| compound | symmetry | case | experiment | method | remark | result |
|---|---|---|---|---|---|---|
| ordered Cs1.5Rb0.5Te | P-4m2 | - | - | vdW-DF3-opt1 | without LO-TO splitting | top optical phonon 85 cm⁻¹ |
| Zr3PbO8 | C222 | - | - | revTPSS | doubtful: it includes the strain energy of another functional's geometry | energy of formation -2.75 eV per atom |
| Rb2NaCaF6 | Fm-3m | at 3 GPa | - | r²SCAN | - | lattice constant a 8.652 Å; density 3.569 g/cm³; mean distance to the nearest neighbour 2.334 Å; shortest distance from Na to its first shell of neighbours 2.150 Å; longest distance from Na to its first shell of neighbours 2.150 Å; change in volume -6.534 % |
| ordered HgSe0.25Te0.75 | P-4m2 | - | - | r²SCAN | without LO-TO splitting | top optical phonon 147 cm⁻¹ |
| Cd3MgSe4 | I-42m | - | - | r²SCAN0 | - | volume 27.9 Å³ per atom |
| ThCr2Si2-type GdIr2Si2 | - | -1% biaxial strain in the (001) plane | - | LDA+U | - | net moment 0.00 μB per atom |
| Rb3LuCl6 | R-3 | - | - | WC | doubtful | hole mass (harmonic mean over directions) 4.648 m_e |
| Nb2Mo3Al | R-3m | - | - | r²SCAN+SOC | - | calculated band gap 0.00 eV |
| BaGaAlTe4 | P4/nbm | - | - | MS1 | - | calculated smallest direct gap 1.345 eV |
| akimotoite (MgSiO3) | R-3 | +2.25% shear strain between [11-20] and [0001] | unstrained MgSiO3 (enstatite, Pbca): band gap 8.8 eV (300 K, normal-incidence specular reflectance) | optB86b-vdW | - | calculated band gap 6.34 eV |
| Fr2Na3Br4Cl | C2/m | - | - | GGA-PBEsol | doubtful | hole mass (harmonic mean over directions) 2.436 m_e |
| ordered Ta0.2Nb0.8 | I4/mmm | on the lattice of TaMo4 | - | HSE06 | - | calculated band gap 0.00 eV |
| double perovskite strontium aluminum tantalate | Fm-3m | - | - | DD-PBE0 | - | calculated smallest direct gap 5.754 eV |
| GaAlBAs3 | Imm2 | - | - | PET-MAD-S 1.6 (machine-learned potential) | - | lowest optical phonon at the zone centre (negative if imaginary) 90.28 cm⁻¹; mean lattice thermal conductivity at 300 K 40.19 W/(m K); mean lattice thermal conductivity at 300 K with a single isotope of each element 41.18 W/(m K) |
| Mg4Hg2Te3S3 | P1 | - | - | GGA-PBEsol | - | calculated smallest direct gap 1.039 eV |
| Zr2ZnAl | I4/mmm | - | - | PET-MAD-S 1.6 (machine-learned potential) | - | energy of formation -0.42 eV per atom |
| InGaAl2N4 | C2/m | at 4 GPa | - | GGA-PBEsol | - | volume 9.5 Å³ per atom |
| LiAl2BiO6 | R3 | - | - | r²SCAN+D3(BJ) | - | highest zone-centre vibration of the computed cell 721.5 cm⁻¹ |
| Sc2CuRh3Si4 | C222 | - | - | LAK | - | density of states within about 0.4 eV of the Fermi level 0.405 states/eV per atom |
| Pt2P3N | P21 | -1.5% uniaxial strain along [010] | - | GGA-PBEsol | - | energy relative to the unstrained cell 3.630 meV/atom; uniaxial stress, positive in tension -5.626 GPa |
| Mn2N | Pnnm | - | - | LDA | - | net moment 1.24 μB per atom |
| A15 iron | Pm-3n | - | Fe (Im-3m): volume 11.77 Å³/atom (300 K, diffraction) | MACE-MPA-0 (machine-learned potential) | - | volume 11.6 Å³ per atom |
| beta-Si3N4 | P63/m | - | thermal conductivity 30 W/(m K) (ceramic, hot-pressed, average of commercial grades), thermal conductivity 69 W/(m K) (in the basal plane, 300 K), thermal conductivity 180 W/(m K) (β, single crystal, along c, single grain within a sintered ceramic, thermoreflectance microscopy) | PET-OMat-S (machine-learned potential) | - | mean lattice thermal conductivity at 300 K 151.4 W/(m K); lattice thermal conductivity across the c axis at 300 K 106.5 W/(m K); lattice thermal conductivity along the c axis at 300 K 241.3 W/(m K); mean lattice thermal conductivity at 300 K with a single isotope of each element 158.2 W/(m K) |
| AgAlSe2 (silver aluminum diselenide) | P3m1 | - | AgAlSe2 (I-42d): volume 23.83 Å³/atom (diffraction) | PBE0 | - | volume 21.4 Å³ per atom |